First-principles data

Q: What does LDA give for Sr2ZnWO6 (space group Fm-3m)?
A: The theoretical band gap is 2.59 eV.

Task: estimate the PBE result for the (0001) surface of trigonal Rh3Si2 (space group P-3m1, No. 164) (t_film = 5.0 Å).
Answer: theoretical band gap 0.00 eV

Task: estimate the LDA result for Sc4InAlN6 (space group C2/m).
Answer: theoretical band gap 0.78 eV

Q: What does r2SCAN+rVV10 give for monoclinic CuCrBr4 (space group P2/m, No. 10)?
A: The theoretical band gap is 0.00 eV.

Q: What does r2SCAN+D3(BJ) give for the (1 0 0) surface of tetragonal In4AlP2As3 (space group I-4m2, No. 119) (t_film = 4.2 Å)?
A: The theoretical band gap is 1.90 eV.

Task: estimate the PBE result for the (1 0 0) surface of orthorhombic TaVO5 (space group Pmn2_1, No. 31) (t_film = 3.8 Å).
Answer: theoretical band gap 2.23 eV

Q: What does r2SCAN+D3(BJ) give for a 2D form of monoclinic VSnSe4 (space group P2/m, No. 10) (thickness of 2 layers)?
A: The theoretical band gap is 0.00 eV.

In the lab, Mg0.5Zn0.5O (alloy) shows a band gap of 4.5 eV (film).
Task: estimate the PBE result for the (0 1 0) surface of orthorhombic ordered Mg0.5Zn0.5O (space group Cmmm, No. 65) (t_film = 7.9 Å).
Answer: theoretical band gap 0.00 eV

In the lab, bulk PdSeS (PdS2 type) shows a band gap of 0.65 eV.
Task: estimate the vdW-DF2 result for the (010) surface of PdSeS (space group P21/c) (8.5 Å film) (remark: doubtful: so small a gap may close between the k-points).
Answer: theoretical band gap 0.04 eV

Experimentally, Al1.5Ga0.5O3 (alloy, R-3c) has a band gap of 7.88 eV (film, XPS energy-loss onset).
Q: What does AM05 give for rhombohedral ordered Al1.5Ga0.5O3 (space group R-3, No. 148)?
A: The theoretical band gap is 4.79 eV.

Task: estimate the LDA result for rhombohedral K2Ba3Sr2Ca (space group R3m, No. 160).
Answer: theoretical band gap 0.00 eV

Q: What does PW91 give for orthorhombic In2GaP3 (space group Imm2, No. 44)?
A: The theoretical band gap is 1.05 eV.